First-principles data

Q: What does GGA-PBE give for TaWAl (P-6m2)?
A: The volume is 17.0 Å^3/atom.

Task: estimate the LAK result for NdAlGe (I41md).
Answer: volume 23.5 Å^3/atom

Q: What does GGA-PBE give for Hf₂ZrGeO₈ (Pmm2)?
A: The computed band-gap energy is 0.95 eV.

Task: estimate the GGA-PBE result for Rb3K3Ag2O2 (P-4m2).
Answer: computed smallest valence-to-conduction band gap at the same k-point 0.213 eV

Q: What does r2SCAN+SOC give for Hf₃Ge₂ (P6₃/mmc)?
A: The density of states N(E) averaged over approximately E_F ± 0.2 eV is 0.707 states/eV per atom.

Q: What does r²SCAN give for η-AuSn₄ (Ccce)?
A: The density of states N(E) averaged over approximately E_F ± 0.2 eV is 0.401 states/eV per atom.

Task: estimate the GFN1-xTB (tight binding) result for Ga₂PAs (P-4m2) (on the lattice of Al2PAs).
Answer: C44 48.29 GPa, polycrystalline Poisson's ratio ν (Hill average) 0.322, longitudinal sound speed in the polycrystalline material 5.463 km s⁻¹, polycrystalline transverse sound velocity 2.797 km s⁻¹ and Debye temperature from elastic constants 335.5 K

Q: What does r²SCAN give for AuCoIn₂Sn₆ (C2) (remark: doubtful: it includes the strain energy of another functional's geometry)?
A: The formation energy is 0.00 eV per atom.

Task: estimate the GGA-PBE result for Co₃Ag₃Sn₂ (Pmm2) (+2% biaxial strain in the (100) plane).
Answer: maximum first-shell bond length around tin 3.197 Å and out-of-plane strain normal to (100) -1.987 %

Q: What does GGA-PBE give for HfWSiC (Pmmm)?
A: The incompressibility is 175 GPa.

Q: What does r2SCAN0 give for GeSc₂Se₂Te₂ (P1)?
A: The computed band-gap energy is 1.21 eV.

Task: estimate the PET-OMat-S+D3(BJ) (machine-learned potential) result for AlBNP (P-6m2) (at 1 GPa).
Answer: volume 14.4 Å^3/atom

Task: estimate the GGA-PBE result for InCu₇O₄ (C2/m).
Answer: m_e* 0.25 m₀

Task: estimate the r2SCAN+SOC result for In₂AlAsSb₂ (P3m1) (+0.8% biaxial strain in the (0001) plane) (remark: doubtful).
Answer: density of states N(E) averaged over approximately E_F ± 0.2 eV 0.025 states/eV per atom

Task: estimate the WC result for thallium bismuth disulfide (R-3m) (at 2 GPa).
Answer: computed band-gap energy 0.23 eV
Measurements on TlBiS2 (R-3m) at ambient pressure find a band gap of 0.4 eV.

Task: estimate the HSE06@PBE result for Ga₂AlPAs₂ (Pm) (+2% biaxial strain in the (001) plane).
Answer: computed smallest valence-to-conduction band gap at the same k-point 1.681 eV

Task: estimate the PBE0@PBE result for PbCaSn₂O₆ (P4/mmm).
Answer: computed band-gap energy 4.21 eV

Task: estimate the GGA-PBEsol result for InGaAl₄As₆ (C222) (+1.2% biaxial strain in the (001) plane).
Answer: volume 24.0 Å^3/atom

Task: estimate the HSE result for SnGeTe₂ (Fd-3m).
Answer: computed band-gap energy 0.34 eV

Q: What does r²SCAN give for Pb2SbNbO6 (Amm2)?
A: The m_e* is 0.82 m₀.

Task: estimate the MACE-MPA-0 (machine-learned potential) result for GeSi₁₃ (R3m) (-2% uniaxial strain along [1-100]).
Answer: volume 20.4 Å^3/atom

Q: What does rev-vdW-DF2 give for MgSnS₂ (P4mm)?
A: The m_e* is 0.35 m₀.

Q: What does DFT-LDA give for wurtzite SiGe (P6₃mc) (+2.4% biaxial strain in the (11-20) plane) (remark: without LO-TO splitting)?
A: The highest optical phonon frequency at Γ is 399 cm-1.
When Si0.5Ge0.5 (diamond-type random alloy, Fd-3m) is measured, the highest zone-centre phonon is 490 cm⁻¹ (film, 300 K, Raman scattering).

Q: What does revPBE+D3 give for In₂GaAs₃ (I-4m2)?
A: The volume is 27.5 Å^3/atom.